First-principles data

CeCsO₂ (space group P4/mmm), +2% uniaxial strain along [001]
functional: DFT (r2SCAN)
remark: doubtful: the run may have ended in a false, metastable or unconverged electronic or spin state
density of electronic states g(E) within roughly 0.2 eV on either side of the Fermi level: 0.914 states/eV per atom
mean magnitude of the group velocity on the Fermi surface: 1.511 10⁵ m/s
spin polarization P close to the Fermi level: 73.99 %
highest spin magnetic moment among all atomic sites: 0.327 μ_B

AlNbN₂ (space group P-3m1), +1.2% biaxial strain in the (0001) plane
functional: DFT (PBEsol)
density of electronic states g(E) within roughly 0.2 eV on either side of the Fermi level: 0.277 states/eV per atom

Ni3Sn2Bi2 (space group Cm), +3% uniaxial strain along [100]
functional: RPBE
density of electronic states g(E) within roughly 0.2 eV on either side of the Fermi level: 0.455 states/eV per atom

Al₃Ga₃Au₂Ir₂ (space group Pm)
functional: DFT (PBE)
density of electronic states g(E) within roughly 0.2 eV on either side of the Fermi level: 0.208 states/eV per atom

molybdenum
functional: DFT (PBE)
density of electronic states g(E) within roughly 0.2 eV on either side of the Fermi level: 0.629 states/eV per atom
mean magnitude of the group velocity on the Fermi surface: 7.770 10⁵ m/s
free-carrier plasma energy averaged over all directions: 8.557 eV
direction-averaged ρλ: 6.050 10⁻¹⁶ Ω m²
observed: plasma energy 7.2 eV (295 K, Drude fit); Mo (Im-3m): product of resistivity and mean free path 6.2 10⁻¹⁶ Ω m² (film, 295 K, by Fuchs' model, Fuchs-Sondheimer fit of resistivity against thickness)

LaPt3Ga2 (space group P6/mmm), +1% biaxial strain in the (0001) plane
functional: DFT (r2SCAN)
density of electronic states g(E) within roughly 0.2 eV on either side of the Fermi level: 0.334 states/eV per atom
strain energy: 3.258 meV/atom
half-trace of the in-plane stress tensor (compression negative): 2.644 GPa

CrAuSr₂O₄ (space group P4/mmm)
functional: DFT (PBEsol)
remark: not the ground state; doubtful
density of electronic states g(E) within roughly 0.2 eV on either side of the Fermi level: 0.177 states/eV per atom
spin polarization P close to the Fermi level: 59.60 %

antiperovskite Co3SnC (space group Pm-3m), +2.4% biaxial strain in the (001) plane, other dimensions held
functional: DFT (r2SCAN)
density of electronic states g(E) within roughly 0.2 eV on either side of the Fermi level: 0.397 states/eV per atom
spin polarization P close to the Fermi level: -35.25 %
highest spin magnetic moment among all atomic sites: 1.079 μ_B